First-principles data

formula	symmetry	case	functional	volume per atom [Å^3/atom]	expt.
L12 TaIr3	Pm-3m	at 6 GPa	PET-MAD-S 1.6 (machine-learned potential)	14.6	TaIr3 (Pm-3m) at ambient pressure: volume 14.67 Å³/atom (diffraction)
IrRhZn4Si2	P-6m2	-	DFT (LDA)	14.0	-